compound, symmetry, case, method, result, experiment
InTe, Pnnm, -, DFT (PBEsol), volumetric mass density 6.768 g/cm^3; average nearest-neighbor distance ⟨dNN⟩ 2.851 Å; cell length a 4.605 Å; unit-cell parameter b 11.70 Å; cell length c 4.415 Å; Te-site bond length averaged over the 3 nearest neighbours 2.904 Å, InTe (I4/mcm): density = 6.29 g/cm³ (298 K)
In4Al2P5As, Pmm2, -, DFT (PBEsol), volumetric mass density 4.281 g/cm^3; average nearest-neighbor distance ⟨dNN⟩ 2.471 Å; cell length a 4.077 Å; unit-cell parameter b 4.085 Å; cell length c 17.31 Å; In-site bond length averaged over the 4 nearest neighbours 2.544 Å, -
NbW, Cmmm, -, DFT (PBEsol), volumetric mass density 13.98 g/cm^3; average nearest-neighbor distance ⟨dNN⟩ 2.769 Å; cell length a 3.204 Å; unit-cell parameter b 4.516 Å; cell length c 4.542 Å; Nb-site bond length averaged over the 8 nearest neighbours 2.774 Å, -
K₂AuBiI₆, Fm3̄m, -, DFT (PBEsol), volumetric mass density 4.981 g/cm^3; average nearest-neighbor distance ⟨dNN⟩ 3.156 Å; cell length a 11.84 Å; Au-site bond length averaged over the 6 nearest neighbours 2.877 Å, -
HfZrN₂, P4/mmm, -, DFT (PBEsol), volumetric mass density 10.69 g/cm^3; average nearest-neighbor distance ⟨dNN⟩ 2.260 Å; cell length a 3.196 Å; cell length c 4.527 Å; Zr-site bond length averaged over the 6 nearest neighbours 2.261 Å, -
YSc₂GaN₄, R3m, -, DFT (PBE), volumetric mass density 5.340 g/cm^3; average nearest-neighbor distance ⟨dNN⟩ 2.257 Å; cell length a 3.245 Å; cell length c 31.15 Å; Ga-site bond length averaged over the 6 nearest neighbours 2.217 Å, -
BeCd₂HgS₄, Pm, -, DFT (PBE), volumetric mass density 5.116 g/cm^3; average nearest-neighbor distance ⟨dNN⟩ 2.344 Å; cell length a 5.747 Å; unit-cell parameter b 3.961 Å; cell length c 8.023 Å; angle β between the conventional lattice vectors a and c 90.06 degrees, -
CaMg₄La, F4̄3m, -, DFT (PBEsol), volumetric mass density 2.786 g/cm^3; average nearest-neighbor distance ⟨dNN⟩ 3.241 Å; cell length a 8.700 Å; La-site bond length averaged over the 16 nearest neighbours 3.645 Å, -
Ti2PtCo, P4/mmm, -, DFT (PBEsol), volumetric mass density 10.34 g/cm^3; average nearest-neighbor distance ⟨dNN⟩ 2.623 Å; cell length a 3.180 Å; cell length c 5.556 Å; Co-site bond length averaged over the 14 nearest neighbours 2.792 Å, -
B2 MgSc, Pm-3m, +1.6% uniaxial strain along [110], DFT (r2SCAN), volumetric mass density 2.450 g/cm^3; average nearest-neighbor distance ⟨dNN⟩ 3.113 Å; min. Sc–1NN distance 3.113 Å; maximum distance from Sc to its first-shell neighbors 3.136 Å; avg. transverse strain εT -0.370 %, -
Pd, -, -, DFT (PBEsol), volumetric mass density 12.17 g/cm^3; average nearest-neighbor distance ⟨dNN⟩ 2.738 Å; cell length a 3.873 Å; min. NN distance for Pd 2.738 Å, "density = 12.02 g/cm³ (cubic, 293 K), a = 3.89 Å (cubic)"
Ga₂AlP₃, P6₃mc, -, DFT (PBEsol), volumetric mass density 3.551 g/cm^3; average nearest-neighbor distance ⟨dNN⟩ 2.356 Å; cell length a 3.841 Å; cell length c 18.99 Å, -
WCo₂, P3̄m1, -, DFT (LDA), volumetric mass density 14.25 g/cm^3; average nearest-neighbor distance ⟨dNN⟩ 2.429 Å; cell length a 4.007 Å; cell length c 2.529 Å; Co-site bond length averaged over the 8 nearest neighbours 2.495 Å, -
half-Heusler MgCuSb, F-43m, -1.5% biaxial strain in the (001) plane, DFT (PBEsol), volumetric mass density 6.038 g/cm^3; average nearest-neighbor distance ⟨dNN⟩ 2.656 Å; min. Mg–1NN distance 2.656 Å; maximum distance from Mg to its first-shell neighbors 2.656 Å; lattice strain perpendicular to the (001) planes 1.353 %, -
B2 AlNi, -, -, DFT (PBEsol), volumetric mass density 6.037 g/cm^3; average nearest-neighbor distance ⟨dNN⟩ 2.483 Å; cell length a 2.867 Å; Ni-site bond length averaged over the 8 nearest neighbours 2.483 Å, "density = 5850 kg/m³, or 5.85 g/cm³, a = 2.887 Å (B2 (CsCl type), stoichiometric)"
Cu₂SeI₂, Pmmm, -, rev-vdW-DF2, volumetric mass density 4.988 g/cm^3; average nearest-neighbor distance ⟨dNN⟩ 2.453 Å; cell length a 3.933 Å; unit-cell parameter b 3.969 Å; cell length c 9.807 Å; I-site bond length averaged over the 2 nearest neighbours 2.548 Å, -
TiNbAl₄, F222, -, DFT (PBE), volumetric mass density 4.105 g/cm^3; average nearest-neighbor distance ⟨dNN⟩ 2.750 Å; cell length a 5.178 Å; unit-cell parameter b 8.344 Å; cell length c 9.313 Å; Nb-site bond length averaged over the 10 nearest neighbours 2.832 Å, -
SnSi3, Pmn21, -, DFT (PBE), volumetric mass density 3.538 g/cm^3; average nearest-neighbor distance ⟨dNN⟩ 2.417 Å; cell length a 4.044 Å; unit-cell parameter b 6.707 Å; cell length c 7.025 Å; Sn-site bond length averaged over the 4 nearest neighbours 2.603 Å, -
K₄ZnAs₂, C222₁, -, DFT (r2SCAN), volumetric mass density 2.635 g/cm^3; average nearest-neighbor distance ⟨dNN⟩ 2.924 Å; cell length a 5.835 Å; unit-cell parameter b 9.940 Å; cell length c 16.15 Å; mean radius of the first coordination shell around the arsenic site 2.283 Å, -
CoRh₂O₄, Fd3̄m, (001) in-plane biaxial strain of -1%, DFT (r2SCAN), volumetric mass density 7.158 g/cm^3; average nearest-neighbor distance ⟨dNN⟩ 1.988 Å; min. O–1NN distance 1.964 Å; maximum distance from O to its first-shell neighbors 2.055 Å; lattice strain perpendicular to the (001) planes 1.202 %, -
MoTi₃Si₂Ge₂, Pmm2, -, DFT (r2SCAN), volumetric mass density 5.956 g/cm^3; average nearest-neighbor distance ⟨dNN⟩ 2.635 Å; cell length a 3.044 Å; unit-cell parameter b 8.190 Å; cell length c 4.932 Å; Mo-site bond length averaged over the 12 nearest neighbours 2.785 Å, -
fluorite-type CoSi₂, Fm3̄m, (001) in-plane biaxial strain of -0.8%, DFT (PBEsol), volumetric mass density 5.128 g/cm^3; average nearest-neighbor distance ⟨dNN⟩ 2.296 Å; min. Co–1NN distance 2.296 Å; maximum distance from Co to its first-shell neighbors 2.296 Å; lattice strain perpendicular to the (001) planes 1.059 %, "unstrained CoSi2 (cubic, Fm-3m): density = 4.95 g/cm³"
LaCuSi, P6₃/mmc, -, DFT (PBEsol), volumetric mass density 6.153 g/cm^3; average nearest-neighbor distance ⟨dNN⟩ 2.667 Å; cell length a 4.184 Å; cell length c 8.208 Å; Si-site bond length averaged over the 3 nearest neighbours 2.416 Å, "a = 4.265, c = 8.154 Å (diffraction)"
MgHg, R-3m, -, DFT (PBEsol), volumetric mass density 8.685 g/cm^3; average nearest-neighbor distance ⟨dNN⟩ 2.956 Å; cell length a 3.323 Å; Hg-site bond length averaged over the 12 nearest neighbours 3.139 Å, -